Calculated properties

Mg3Zn4S3Se4 in Imm2, (001) biaxial strain, ε = -1.5%
functional: GGA-PBEsol
cell volume per atom: 22.2 A^3/atom

titanium arsenide (TiAs) in P6_3/mmc, (0001) biaxial strain, ε = -2%
functional: GGA-PBE
cell length a: 3.578 Å
cell length c: 12.32 Å
density: 5.969 g/cm3
mean nearest-neighbor separation: 2.551 Å
min. As–1NN distance: 2.524 Å
maximum distance from As to its first-shell neighbors: 2.632 Å
experiment: unstrained TiAs (hexagonal TiP-type, P63/mmc): a = 3.643, c = 12.056 Å (300 K, powder XRD)

Sn3SeTe2 in P-3m1, +2.4% (0001) biaxial strain, out-of-plane dimension fixed
functional: GGA-PBE
remark: without LO-TO splitting
highest phonon wavenumber at q = 0 (without LO–TO splitting): 129 cm^-1

MgSiN2 in P3m1
functional: GGA-PBEsol
density: 3.071 g/cm3
mean nearest-neighbor separation: 1.785 Å
cell length a: 3.086 Å
cell length c: 5.272 Å
mean distance between the Si site and its first-shell neighbors: 1.641 Å
experiment: MgSiN2 (Pna21): density = 3140 kg/m³ (ceramic, 300 K)

SnGe7C4 in P3m1
functional: GGA-PBEsol
density: 5.872 g/cm3
mean nearest-neighbor separation: 2.093 Å
cell length a: 3.511 Å
cell length c: 17.89 Å
mean C-site bond distance (CN = 4): 2.104 Å

MgH4O2Cl2 in C2/m, +3.38% shear, axes [001] and [010]
functional: GGA-PBE
mean nearest-neighbor separation: 1.368 Å
min. Cl–1NN distance: 2.182 Å
maximum distance from Cl to its first-shell neighbors: 2.233 Å

rutile GeO2 in P4_2/mnm, (100) biaxial strain, ε = -1%
functional: GGA-PBEsol
m_e*: 0.25 mₑ

indium aluminum antimonide (InAlSb2) in R3m, -3% strain along the [0001] axis, no transverse cell relaxation
functional: HSE06@PBE
theoretical minimum direct energy gap: 0.986 eV

lead copper magnesium oxide (Pb2CuMgO4) in P4/mmm
functional: GGA-PBE
cell volume per atom: 16.7 A^3/atom

4H-SiC, +2.4% (0001) biaxial strain, out-of-plane dimension fixed
functional: HSE06@PBE
theoretical minimum direct energy gap: 4.321 eV
experiment: unstrained SiC (cubic, F-43m): smallest direct gap = 6.0 eV (300 K)

Nb3W3Al2 intermetallic in R32
functional: LDA
remark: doubtful: it includes the strain energy of another functional's geometry
formation energy per atom: -0.12 eV/atom

GeSi3C3Sn in Pmm2, +3% uniaxial deformation along [100]
functional: PBE+D3(BJ)
theoretical E_g: 0.00 eV